Computed values

Ni3Ge5As6 (space group I-43m) by PBE => cell length a 10.19 angstrom
HfMn6Sn6 (space group P6/mmm), FM spin arrangement by PBE => cell length a 5.395 angstrom, lattice parameter c 8.963 angstrom, volumetric mass density 8.971 g cm⁻³, average distance from each atom to its closest neighbor 2.740 angstrom; vs measured: HfMn6Sn6 (P6/mmm): a = 5.449, c = 8.977 Å (300 K, neutron powder diffraction)
Ti2TaNbCo8 (space group R3m) by PBEsol => cell length a 4.674 angstrom, lattice parameter c 22.89 angstrom, volumetric mass density 9.672 g cm⁻³, average distance from each atom to its closest neighbor 2.440 angstrom, shortest Co nearest-neighbour distance 2.316 angstrom, longest Co bond length in the first coordination shell 2.816 angstrom
Sb4SeTe5 (space group P1), under biaxial strain of -1% in the (010) plane by r2SCAN+D3(BJ) => cell length a 4.195 angstrom, b lattice parameter 7.383 angstrom, lattice parameter c 10.41 angstrom, volumetric mass density 6.370 g cm⁻³, average distance from each atom to its closest neighbor 2.954 angstrom, shortest Se nearest-neighbour distance 2.780 angstrom
YScIn2Al2N6 (space group P3m1), -0.5% uniaxial strain along [0001] by PBEsol => cell length a 3.180 angstrom, lattice parameter c 15.33 angstrom, volumetric mass density 6.205 g cm⁻³, average distance from each atom to its closest neighbor 2.202 angstrom, shortest Y nearest-neighbour distance 2.319 angstrom, longest Y bond length in the first coordination shell 2.325 angstrom
Ga2Al3Sb5 (space group R3m) by LDA => cell length a 4.316 angstrom, lattice parameter c 52.82 angstrom, volumetric mass density 4.848 g cm⁻³, average distance from each atom to its closest neighbor 2.637 angstrom
CuSnAl2S5 (space group P3m1), pressurized to 8 GPa by rev-vdW-DF2 => cell length a 3.487 angstrom, lattice parameter c 14.18 angstrom, volumetric mass density 4.410 g cm⁻³, average distance from each atom to its closest neighbor 2.403 angstrom, shortest Al nearest-neighbour distance 2.298 angstrom, longest Al bond length in the first coordination shell 2.545 angstrom
Cu2CoAl (space group P-3m1), ε_[0001] = +1.5%, uniaxial by PBE => cell length a 2.622 angstrom, lattice parameter c 8.497 angstrom, volumetric mass density 6.992 g cm⁻³, average distance from each atom to its closest neighbor 2.594 angstrom, shortest Co nearest-neighbour distance 2.584 angstrom, longest Co bond length in the first coordination shell 2.622 angstrom
EuSrNb2O7 (space group Cmc21) by PBE+U => cell length a 4.003 angstrom, b lattice parameter 27.34 angstrom, lattice parameter c 5.818 angstrom
SiGe (space group Cc), under biaxial strain of -3% in the (010) plane by PBEsol => cell length a 7.627 angstrom, b lattice parameter 16.01 angstrom, lattice parameter c 6.601 angstrom, volumetric mass density 4.066 g cm⁻³, average distance from each atom to its closest neighbor 2.346 angstrom, shortest Ge nearest-neighbour distance 2.354 angstrom
rhombohedral Sb, under biaxial strain of +1% in the (0001) plane by PBE => cell length a 4.420 angstrom, lattice parameter c 11.40 angstrom, volumetric mass density 6.290 g cm⁻³, average distance from each atom to its closest neighbor 2.962 angstrom, shortest Sb nearest-neighbour distance 2.962 angstrom, longest Sb bond length in the first coordination shell 2.962 angstrom; vs measured: unstrained Sb (A7, R-3m): a = 4.3, c = 11.24 Å (hexagonal axes); unstrained Sb (α, R-3m): density 6684 kg/m³ (293 K)
Ge2BiSb3Te8 (space group R3m), under biaxial strain of -0.5% in the (0001) plane by PBE => cell length a 4.310 angstrom, lattice parameter c 80.81 angstrom, volumetric mass density 6.670 g cm⁻³, average distance from each atom to its closest neighbor 3.019 angstrom, shortest Bi nearest-neighbour distance 3.079 angstrom, longest Bi bond length in the first coordination shell 3.353 angstrom
Sc2TeSe (space group P3m1), under biaxial strain of -1.6% in the (0001) plane by PBE+D3(BJ) => cell length a 3.783 angstrom, lattice parameter c 22.66 angstrom, volumetric mass density 5.259 g cm⁻³, average distance from each atom to its closest neighbor 2.759 angstrom, shortest Se nearest-neighbour distance 2.597 angstrom, longest Se bond length in the first coordination shell 2.794 angstrom
Hf3TiN4 (space group Pm-3m), ε_[111] = -1.2%, uniaxial by PBEsol => cell length a 4.429 angstrom, volumetric mass density 12.22 g cm⁻³, average distance from each atom to its closest neighbor 2.215 angstrom, shortest Hf nearest-neighbour distance 2.215 angstrom, longest Hf bond length in the first coordination shell 2.215 angstrom, strain averaged over the two transverse directions 0.378 %
InAlO3 (space group R3c), under biaxial strain of +1% in the (0001) plane by PBE => cell length a 5.251 angstrom, lattice parameter c 13.43 angstrom, volumetric mass density 5.899 g cm⁻³, average distance from each atom to its closest neighbor 1.962 angstrom, shortest In nearest-neighbour distance 2.140 angstrom, longest In bond length in the first coordination shell 2.310 angstrom
Pt2HgV2O8 (space group Fddd) by PBE+U => cell length a 7.229 angstrom, b lattice parameter 12.39 angstrom, lattice parameter c 16.83 angstrom
SrAl2GeO6 (space group P4/mmm), pressurized to 2 GPa by PBEsol => cell length a 3.733 angstrom, lattice parameter c 7.389 angstrom, volumetric mass density 5.004 g cm⁻³, average distance from each atom to its closest neighbor 2.000 angstrom
Tm4Fe7Ge6 (space group Im-3m) by PBE => cell length a 8.143 angstrom
Ga2AlAs3 (space group I-4m2), +3% uniaxial strain along [110] by PBE => cell length a 4.111 angstrom, lattice parameter c 17.03 angstrom, volumetric mass density 4.516 g cm⁻³, average distance from each atom to its closest neighbor 2.495 angstrom, shortest Al nearest-neighbour distance 2.491 angstrom, longest Al bond length in the first coordination shell 2.491 angstrom
Au4CuIn2Sn (space group Pmm2), pressurized to 12 GPa by r2SCAN => cell length a 3.171 angstrom, b lattice parameter 4.327 angstrom, lattice parameter c 10.43 angstrom, volumetric mass density 13.92 g cm⁻³, average distance from each atom to its closest neighbor 2.702 angstrom, shortest In nearest-neighbour distance 2.581 angstrom
FeTi2S4 (space group C2/m), +1% biaxial strain in the (001) plane by PBEsol => cell length a 12.36 angstrom, b lattice parameter 3.352 angstrom, lattice parameter c 5.653 angstrom, volumetric mass density 4.465 g cm⁻³, average distance from each atom to its closest neighbor 2.300 angstrom, shortest S nearest-neighbour distance 2.246 angstrom; vs measured: Fe0.5TiS2 (monoclinic Cr3S4-type, C2/m): a = 5.95, b = 3.421, c = 11.497 Å (300 K, I12/m1 setting, powder X-ray diffraction, on the paper's own axes); unstrained FeTi2S4 (heideite, C2/m): density 3.95 g/cm³
HfSn3Se8 (space group I-42m) by PBEsol => cell length a 6.394 angstrom, lattice parameter c 14.64 angstrom, volumetric mass density 6.472 g cm⁻³, average distance from each atom to its closest neighbor 2.639 angstrom, shortest Se nearest-neighbour distance 2.588 angstrom, longest Se bond length in the first coordination shell 3.106 angstrom
Mo2Se3Te (space group P3m1), P3m1 order with 24% unlike pairs by PBE+D3(BJ) => cell length a 3.327 angstrom, lattice parameter c 12.94 angstrom, volumetric mass density 7.449 g cm⁻³, average distance from each atom to its closest neighbor 2.559 angstrom
GeSi2O6 (space group C2) by PBEsol => cell length a 8.647 angstrom, b lattice parameter 4.914 angstrom, lattice parameter c 5.497 angstrom, volumetric mass density 3.196 g cm⁻³, average distance from each atom to its closest neighbor 1.635 angstrom, β angle of the conventional unit cell 90.63 °